Calculated properties

Q: What does HSE06+D3 give for Hf9S16Se2 (C2/m, no. 12) (two dopants in close proximity)?
A: The calculated widest gap near the Fermi level is 1.797 eV, the calculated gap between filled and empty levels is 1.797 eV and the interaction energy of the pair (negative for attraction) is 0.008 eV.

Q: What does GGA-PBEsol give for a neutral Y-on-Sc antisite in Y3Sc2Al3O12 (Ia-3d) (80-atom cell)?
A: The calculated widest gap near the Fermi level is 4.298 eV and the calculated gap between filled and empty levels is 4.298 eV.
When undoped Y3Sc2Al3O12 (garnet, Ia-3d) is measured, the band gap is 6.0 eV (298 K).

Task: estimate the HSE06 result for a neutral P vacancy defect (VP) (site 1 of 3) in AlGa5N3P3 (Cm, no. 8) (36-atom host supercell).
Answer: calculated widest gap near the Fermi level 0.364 eV and calculated gap between filled and empty levels 0.000 eV

Task: estimate the r2SCAN+SOC result for Hf substituting for Ti (site 5 of 5) in Ti5Pt5Ge3Si2 (R3m) (20% Hf).
Answer: calculated widest gap near the Fermi level 1.009 eV and calculated gap between filled and empty levels 1.009 eV

Q: What does HSE06+D3(BJ) give for Si substituting for S in tetradymite (Bi2Te2S) (R-3m) (25% Si)?
A: The calculated widest gap near the Fermi level is 0.290 eV.
Experimentally, undoped Bi2Te2S (R-3m) has a band gap of 0.22 eV (polycrystal, from the Seebeck coefficient against temperature).

Task: estimate the r2SCAN+rVV10 result for a Ga-on-Fe substitution (GaFe) in R-phase bismuth ferrite (1 of 8 replaced).
Answer: calculated widest gap near the Fermi level 1.845 eV and calculated gap between filled and empty levels 1.845 eV

Q: What does HSE06@PBE give for Bi substituting for Ca in orthorhombic CaCl2 (Pnnm) (1 in 8)?
A: The calculated widest gap near the Fermi level is 3.095 eV, the calculated gap between filled and empty levels is 1.707 eV, the net spin moment of the cell is 1 μB and the largest spin moment on one atom is 0.324 μB.
In the lab, undoped CaCl2 (Pnnm) shows a band gap of 10.5 eV (single crystal, XPS and quantum yield).

Q: What does HSE06 give for a neutral F vacancy defect (VF) (5-fold site) in F5Fr4Tl (I4, no. 79) (40-atom host supercell)?
A: The calculated widest gap near the Fermi level is 3.645 eV, the calculated gap between filled and empty levels is 1.332 eV, the net spin moment of the cell is 1 μB and the largest spin moment on one atom is 0.213 μB.

Task: estimate the evGW0@r2SCAN result for F3HLi4 (Pm-3m, no. 221).
Answer: calculated widest gap near the Fermi level 11.66 eV and calculated gap between filled and empty levels 11.66 eV

Q: What does PBE0 give for a Te-on-Br substitution (TeBr) (4-fold site) in cesium tribromide (Pnma, no. 62) (1 of 24 replaced)?
A: The calculated widest gap near the Fermi level is 2.014 eV, the calculated gap between filled and empty levels is 1.993 eV, the net spin moment of the cell is 1 μB and the largest spin moment on one atom is 0.508 μB.

Task: estimate the GW (G₀W₀@r2SCAN) result for a Se-on-S substitution (SeS) (6-fold site) in La3NOS2 (C2/m, no. 12) (1 of 8 replaced).
Answer: calculated widest gap near the Fermi level 2.938 eV and calculated gap between filled and empty levels 2.938 eV

Q: What does GGA-PBEsol give for Ca2HfO4 (Pbam)?
A: The calculated widest gap near the Fermi level is 3.771 eV and the calculated gap between filled and empty levels is 3.771 eV.

Task: estimate the GGA-PBEsol result for a neutral S vacancy defect (VS) (3-fold site) in Cu2S4Tl2Zr (C2/m, no. 12) (27-atom host supercell).
Answer: calculated widest gap near the Fermi level 0.310 eV and calculated gap between filled and empty levels 0.310 eV

Q: What does HISS give for a neutral O vacancy defect (VO) in portlandite CaH2O2 (45-atom host supercell)?
A: The calculated widest gap near the Fermi level is 6.450 eV and the calculated gap between filled and empty levels is 6.450 eV.

Task: estimate the DSH result for AgTlSn2Cl6 (P1).
Answer: calculated widest gap near the Fermi level 4.199 eV and calculated gap between filled and empty levels 4.199 eV

Task: estimate the HSE06 result for C3GeSi (R-3m, no. 166).
Answer: calculated widest gap near the Fermi level 0.789 eV and calculated gap between filled and empty levels 0.789 eV

Task: estimate the HISS result for Al6Cd4O12S (I-43m, no. 217).
Answer: calculated widest gap near the Fermi level 5.124 eV and calculated gap between filled and empty levels 5.124 eV

Q: What does BEEF-vdW give for an Al-on-Zn substitution (AlZn) in Mg4O7Zn3 (R3, no. 146) (1 of 6 replaced)?
A: The calculated widest gap near the Fermi level is 2.419 eV and the calculated gap between filled and empty levels is 0.000 eV.

Q: What does HSE06 give for Br3FPdTl2 (Amm2, no. 38) (remark: doubtful)?
A: The calculated widest gap near the Fermi level is 1.615 eV.

Task: estimate the HSE06 result for a neutral W vacancy (site 2 of 2) in ZrW2O8 (Pmn21) (44-atom cell).
Answer: calculated widest gap near the Fermi level 4.553 eV and calculated gap between filled and empty levels 4.553 eV
When undoped ZrW2O8 (P213) is measured, the optical gap is 4.0 eV (at an unstated temperature).

Q: What does HSE06 give for cubic perovskite KO3U (remark: doubtful)?
A: The calculated widest gap near the Fermi level is 3.448 eV.

Task: estimate the HSE06 result for an Al-on-Cd substitution (AlCd) (3-fold site) in Cd2InO6Sb (R3, no. 146) (1 of 6 replaced).
Answer: calculated widest gap near the Fermi level 1.836 eV and calculated gap between filled and empty levels 0.000 eV

Q: What does rev-vdW-DF2 give for Cd6S5Se (R3, no. 146)?
A: The calculated widest gap near the Fermi level is 0.896 eV and the calculated gap between filled and empty levels is 0.896 eV.

Q: What does DD-RSH-CAM give for a neutral Mg vacancy defect (VMg) in Mg6O8Si (Fm-3m, no. 225) (60-atom host supercell)?
A: The calculated widest gap near the Fermi level is 5.585 eV, the calculated gap between filled and empty levels is 2.423 eV, the net spin moment of the cell is 2 μB and the largest spin moment on one atom is 0.443 μB.

Q: What does DSH give for stannite Cu2ZnSiTe4 (I-42m)?
A: The calculated widest gap near the Fermi level is 1.248 eV and the calculated gap between filled and empty levels is 1.248 eV.
In experiments on it, the band gap is 1.47 eV (stannite, 300 K, direct).

Task: estimate the r2SCAN0 result for a Cl-on-O substitution (ClO) (site 6 of 7) in La3O7Ta (P-1, no. 2) (1 of 28 replaced).
Answer: calculated widest gap near the Fermi level 3.784 eV, calculated gap between filled and empty levels 2.691 eV, net spin moment of the cell 1 μB and largest spin moment on one atom 0.363 μB
When undoped La3O7Ta (orthorhombic weberite, Cmcm) is measured, the band gap is 4.6 eV.

Q: What does HISS give for neutral antisite Te on the Pt sublattice (TePt) in a sheet of Cl2PtTe (32-atom host supercell)?
A: The calculated widest gap near the Fermi level is 2.586 eV and the calculated gap between filled and empty levels is 2.586 eV.

Task: estimate the HSE06 result for a P-on-Mg substitution (PMg) (site 1 of 2) in β-magnesium molybdate (12.5% P doping).
Answer: calculated widest gap near the Fermi level 1.951 eV, calculated gap between filled and empty levels 1.951 eV and net spin moment of the cell 1 μB
As measured, undoped MgMoO4 (C2/m) has a band gap of 4.97 eV (single crystal, optical absorption edge).

Q: What does GGA-PBEsol give for a Ti-on-Mo substitution (TiMo) in CsMo3S3 (P63/m, no. 176) (1 of 12 replaced) (remark: doubtful: the moment doesn't fit the electron count, so bands are partly filled on this k-mesh)?
A: The calculated widest gap near the Fermi level is 0.213 eV and the calculated gap between filled and empty levels is 0.000 eV.

Q: What does LDA give for an As-on-Te substitution (AsTe) (site 3 of 5) in a sheet of Ga4In2SeTe5 (1 of 15 replaced)?
A: The calculated widest gap near the Fermi level is 1.289 eV and the calculated gap between filled and empty levels is 0.000 eV.

Q: What does HISS+SOC give for AgSbS (Pnma)?
A: The calculated widest gap near the Fermi level is 1.068 eV and the calculated gap between filled and empty levels is 1.068 eV.

Q: What does HSE06 give for a Sb-on-Hg substitution (SbHg) in Cd2HgMgSe4 (I-42m, no. 121) (1 of 5 replaced)?
A: The calculated widest gap near the Fermi level is 1.518 eV and the calculated gap between filled and empty levels is 0.000 eV.